Task: estimate the r²SCAN result for TaNbRh4Al6 in #139.
Answer: mass per unit volume 8.188 g/cm3, mean nearest-neighbor separation 2.611 Å, unit cell dimension a 4.164 Å, lattice constant c 19.82 Å, mean nearest-neighbour (NN) distance of niobium for a coordination number of 12 2.884 Å and mean nearest-neighbour (NN) distance of tantalum for a coordination number of 12 2.884 Å

Q: What does AM05 give for wurtzite GaN in P63mc (+3% biaxial strain in the (11-20) plane, other dimensions held)?
A: The computed VBM–CBM gap is 1.5 eV.
In experiments on unstrained GaN (P63mc), the band gap is 3.4 eV (bulk).

Task: estimate the r²SCAN result for Al2B3N4P in Imm2 (remark: doubtful).
Answer: hole effective mass mh* harmonically averaged over directions 0.413 m_e

Task: estimate the GGA-PBEsol result for Rb2PdF5 in P4/mmm.
Answer: single-crystal elastic constant C33 114.1 GPa, single-crystal elastic constant C44 6.28 GPa, Poisson's ratio (Voigt–Reuss–Hill average) 0.290, longitudinal sound speed in the polycrystalline material 3.073 km/s, transverse sound velocity vt of the polycrystalline aggregate 1.671 km/s and θD^el 207.1 K

Task: estimate the r²SCAN result for V2Al in #63 (+2% biaxial strain in the (010) plane).
Answer: mean atomic volume 14 Å3/atom

Q: What does optB88-vdW give for CdGaSbTe in #160 (+2.25% biaxial strain in the (0001) plane, other dimensions held)?
A: The E_strained − E_unstrained is 9.073 meV atom⁻¹ and the mean biaxial stress (tension positive) is 1.768 GPa.

Q: What does MS1 give for HP1-silicon disulfide (at 8 GPa)?
A: The computed VBM–CBM gap is 2.7 eV.

Q: What does HISS give for InBr2I in #194?
A: The mean atomic volume is 49 Å3/atom.

Q: What does PBEsol+D3(BJ) give for tin in #223?
A: The mean atomic volume is 26 Å3/atom.
As measured, Sn (I41/amd) has a volume of 27.06 Å³/atom (298 K, diffraction).

Q: What does HSE give for iron digermanide in #140 (at 9 GPa) (remark: doubtful)?
A: The minimum optical phonon frequency ω_min at the Γ point (imaginary modes negative) is 147.9 cm^-1.

Q: What does r²SCAN+D3(BJ) give for Zr3Ti3Ge2As in #189 (+2% biaxial strain in the (0001) plane)?
A: The mean atomic volume is 18 Å3/atom.

Task: estimate the GGA-PBEsol result for Cd5ZnS4Se2 in #8 (remark: doubtful).
Answer: ε(0) 10

Q: What does HSE give for Ti2InN in R3m?
A: The computed VBM–CBM gap is 0.0 eV.
As measured, Ti2InN (Cr2AlC type, P63/mmc) has a band gap of 0 eV (a metal, no gap).

Q: What does HSE give for Zr8Sn3Ge in P422?
A: The computed VBM–CBM gap is 0.0 eV.

Q: What does PBE0-1/3 give for CsKFeGeTe4 in #23?
A: The computed VBM–CBM gap is 2.5 eV.

Task: estimate the GGA-PBEsol result for Li4OBrI in #107.
Answer: formation energy -1.7 eV per atom